Calculated properties

Crystal	Space group	Case	Functional	Remark	Result	measured
Ge$_{5}$Si$_{3}$	P1, No. 1	neutral missing Ge atom (site 10 of 10), supercell of 32 atoms, under silicon-rich conditions	GGA-PBE	-	E$_{form}$ 2.21 eV	-
CdZnO2	P3m1	(11-20) surface, 6.9 Å film	PBE+D3(BJ)	doubtful: it includes the strain energy of another functional's geometry	E$_{surf}$ 1.05 J m⁻²	-
CGe$_{7}$	P3m1, No. 156	neutral missing Ge atom (site 2 of 7), 32-atom supercell	GGA-PBEsol	doubtful	near-Fermi-level density of states (DOS, window half-width ≈ 0.4 eV) 0.224 states/eV per atom	-
HfO$_{12}$Pb$_{4}$Sn$_{2}$Ti	I4mm, No. 107	-	GGA-PBEsol	doubtful: the cell and its end members may not have kept one structure	mixing enthalpy with respect to P4mm Pb$_{2}$TiSnO$_{6}$ and P4mm Pb$_{2}$HfSnO$_{6}$ -0.014 meV per atom	-
ZnAl2Se2Te2	C2	-	GGA-PBEsol	-	Hill shear modulus 22.36 GPa; VRH Young's modulus 56.12 GPa	-
CdSiN2	R3m	(11-20) surface, 6.3 Å film	GGA-PBEsol	-	E$_{vac}$ − E$_{CBM}$ 4.59 eV	-
S$_{2}$Se$_{2}$SnV	Pm, No. 6	-	LDA	doubtful: it includes the strain energy of another functional's geometry	heat of formation -0.61 eV atom⁻¹	-
AlGa$_{2}$In$_{2}$P$_{5}$	I$\bar{4}$m2, No. 119	substitutional Ge on the P site (next to 4 In), 1 of 25 replaced	PET-OMat-S (machine-learned potential)	-	substitution energy 1.39 eV	-
monoclinic WReS₄	#8	two-dimensional crystal, 2 layers	LDA	-	E$_{vac}$ − E$_{F}$ 4.53 eV	-
Ga$_{4}$SSe$_{3}$	P3m1, No. 156	neutral missing Ga atom (site 3 of 4), 32-atom supercell	PBE+D4	doubtful: the moment doesn't fit the electron count, so bands are partly filled on this k-mesh	calculated largest gap near E$_{F}$ 0.323 eV; calculated gap between the highest occupied and lowest unoccupied levels 0.000 eV	-
SSeW	R3m, No. 160	free-standing 2D crystal, 3-layer slab	PBE+D3(BJ)	-	calculated band gap 0.52 eV	SSeW (R3m): optical gap 1.77 eV (film, 1 layer, 295 K, micro-photoluminescence peak)
OTl$_{2}$	-	substitutional N on the O site in a sheet, x_N = 6.25%	r²SCAN	-	M$_{tot}$ per cell 1 μB; largest atomic spin magnetic moment 0.641 μB	-
C$_{2}$SiZr	R3m, No. 160	(11$\bar{2}$0) facet, film 9.9 angstroms in thickness	GGA-PBE	-	E$_{vac}$ − E$_{CBM}$ 2.48 eV	-
PdRu$_{3}$	Pm$\bar{3}$m, No. 221	(111) facet, film 8.7 angstroms in thickness	GGA-PBEsol	-	E$_{surf}$ 2.46 J m⁻²	-
V3Bi2	R-3m	-	LDA	-	average volume per atom 18.2 Å³/atom	-
GeBiSbTe4	-	sheet	GGA-PBEsol	doubtful	E$_{vac}$ − E$_{CBM}$ 4.78 eV	-
CHf$_{3}$N$_{2}$	I4/mmm, No. 139	(001) facet, film 13.8 angstroms in thickness	PET-OMAD-S (machine-learned potential)	-	E$_{surf}$ 1.23 J m⁻²	-
Se	P3121	Cl substituting for Se, under +3% of biaxial strain in the (0001) plane, 1 in 27	PBE+D3(BJ)	-	lattice parameter a 4.183 angstrom; cell length c 5.025 angstrom; ⟨d$_{NN}$⟩ (dopant site, 2-fold coordination) 2.761 angstrom; lattice volume change on a per-atom basis -0.487 %	-
Pb4SOSeTe	P2/m	-	GGA-PBE	-	density 7.987 g/cm³; average nearest-neighbor distance 2.765 angstrom; lattice parameter a 7.345 angstrom; lattice constant b 4.341 angstrom; cell length c 7.512 angstrom; conventional-cell β 109.9 deg	-
ThCr2Si2-type BaP$_{2}$Zn$_{2}$	-	-	r²SCAN	-	lattice parameter a 4.002 angstrom; cell length c 13.28 angstrom	a = 4.019, c = 13.228 Å (diffraction)
N$_{2}$TiZr	R$\bar{3}$m, No. 166	(11$\bar{2}$0) facet, film 7.8 angstroms in thickness	GGA-PBEsol	-	average nearest-neighbor distance 2.058 angstrom; separation of the film's two opposite outermost atomic planes 6.107 angstrom; shortest interatomic distance d$_{min}$ 1.958 angstrom	-
corundum-type In$_{2}$O$_{3}$	R$\bar{3}$c, No. 167	(0001) facet, film 4.9 angstroms in thickness	LDA	-	E$_{vac}$ − E$_{VBM}$ 6.10 eV	In2O3 (Ia-3): ionisation energy 8.15 eV
CaGa$_{3}$Si	I4mm, No. 107	-	PBE+D3	-	near-Fermi-level density of states (DOS, window half-width ≈ 0.2 eV) 0.273 states/eV per atom	-
As$_{2}$S$_{3}$	C2/m, No. 12	substitutional Se on the As site (6-fold site), 1 of 12 replaced	PET-OMat-S+D3(BJ) (machine-learned potential)	-	substitution energy 1.32 eV	-